DFT results

compound	space group	case	method	remark	result	experimental value
Rb4HCl3	Cmmm	-	HSE06	-	calculated Eg^dir 4.921 eV	-
CaO2	Immm	-	DSH	-	calculated band gap 6.35 eV	-
AgSbS	C2/m	at 3 GPa	AM05	without LO-TO splitting	highest-frequency Γ mode without LO–TO splitting 263 1/cm	-
orthorhombic InS	-	-	HSE06	-	calculated Eg^dir 2.339 eV	smallest direct gap 2.58 eV (orthorhombic, single crystal, 10 K, optical absorption)
YNbGe	P4/nmm	-	PET-OMat-S (machine-learned potential)	-	V/N 21.4 A^3/atom	-
Sc3InYN5	R3m	-	PBEsol	without LO-TO splitting	highest-frequency Γ mode without LO–TO splitting 617 1/cm	-
Cu2Al	Cmcm	-	r²SCAN+SOC	-	V/N 12.3 A^3/atom	-
SrCdS2O8	P-3m1	-	MACE-MPA-0 (machine-learned potential)	-	incompressibility 56 GPa	-
ZnIn2SnSb4	I-42m	-	LDA	-	incompressibility 48 GPa	-
Sc2ZrCu3	P4/mmm	-	PBEsol	-	elastic stiffness c33 147.2 GPa; elastic stiffness c44 49.08 GPa; orientationally averaged unscreened plasma frequency 4.365 eV; basal-plane Drude plasma energy ħω_p 4.566 eV; Drude plasma energy ħω_p along the c axis 3.933 eV; (ρλ)_avg over directions 9.792 10⁻¹⁶ Ω m²	-
MgScCuP2	P3m1	-	PBEsol	-	formation energy from the elements -0.85 eV atom⁻¹	-
TaTiVN3	P3	-	HSE06	-	N(E) within ~0.4 eV of EF 0.193 states/eV per atom	-
K3Cd2Cl7	I4/mmm	-	r²SCAN+rVV10	-	formation energy from the elements -1.85 eV atom⁻¹	-
Ag2LiAsSe4	I-4	-	SevenNet-0 (machine-learned potential)	without LO-TO splitting	highest-frequency Γ mode without LO–TO splitting 262 1/cm	-
HfZn3	Pm-3m	cell parameters taken from NbZn3	LDA	-	N(E) within ~0.2 eV of EF 0.552 states/eV per atom; mean Fermi speed 5.008 10⁵ m/s; GH 66.56 GPa; aggregate Young's modulus Y (VRH) 176.6 GPa; elastic stiffness c11 213.1 GPa; elastic stiffness c12 147.8 GPa	-
ordered CaSe0.5Te0.5	R-3m	-	HSE06	-	calculated Eg^dir 3.332 eV	-